First-principles data

CrAl3O6 [R3, rhombohedral] (at p = 1.5 GPa) was studied in PBE+U, where its highest spin moment of any atom equals 2.833 μB.

K2NiP2O7 [P21212, orthorhombic] was studied in PBE+U, where its highest spin moment of any atom equals 1.810 μB.

A two-dimensional crystal of Fe2SeTe was studied in RPBE, where its highest spin moment of any atom equals 1.789 μB.

Within DFT-PBEsol, Bi2CrFeO6 [R3, rhombohedral] (remark: not the ground state) is found to have a highest spin moment of any atom of 3.780 μB.

CsSrFeO3 [Cmce, orthorhombic] was studied in PBE+U, where its highest spin moment of any atom equals 4.110 μB.

Sr2RuBiO6 [Fm-3m, cubic] was studied in LAK (remark: not the ground state), where its highest spin moment of any atom equals 2.298 μB.

SbCrNbO6 [P321, trigonal] was studied in PBE+U, where its highest spin moment of any atom equals 3.710 μB.

Within DFT-r2SCAN, AgCu2FeF7 [C2/c, monoclinic] is found to have a highest spin moment of any atom of 3.790 μB.

Within DFT-r2SCAN, HfTi2VO8 [Pmmm] (+5.4% shear strain between [010] and [001]) is found to have a highest spin moment of any atom of 0.869 μB.

BaYMn2O5 [P4/nmm, tetragonal] was studied in DFT-r2SCAN, where its highest spin moment of any atom equals 4.210 μB. When BaYMn2O5 (P4/nmm) is measured, the ordered moment is 3.91 μB (for Mn, powder neutron diffraction).

Within PBE+U, a two-dimensional crystal of cobalt chloride (uniaxial ΔL/L_0 = +1% along the in-plane direction orthogonal to a shortest lattice vector) is found to have a highest spin moment of any atom of 2.681 μB, a strain energy E_s of 0.266 meV atom⁻¹ and a 2D uniaxial stress σ (positive in tension) of 0.360 N/m.

spinel cobalt(II,III) oxide ((111) plane strained biaxially by +0.8%) was studied in DFT-PBEsol, where its highest spin moment of any atom equals 2.188 μB, its strain energy E_s equals 1.141 meV atom⁻¹ and its mean in-plane normal stress in the tension-positive convention equals 2.787 GPa. Experiment gives unstrained Co3O4 (spinel, Fd-3m) an ordered moment of 3.26 μB (powder, for Co, 4.2 K, neutron diffraction).

manganese selenide [R-3m, rhombohedral] ((0001) plane strained biaxially by -2%) was studied in vdW-DF, where its highest spin moment of any atom equals 4.319 μB.

Within DFT-r2SCAN, Rb2NiZn3F10 [P-1, triclinic] is found to have a highest spin moment of any atom of 1.760 μB.

RbYCr2O6 [P4/mmm, tetragonal] was studied in DFT-HSE06, where its highest spin moment of any atom equals 1.814 μB.

Within PBE+U, Ba3Cr2WO9 [P63/mmc, hexagonal] is found to have a highest spin moment of any atom of 2.880 μB.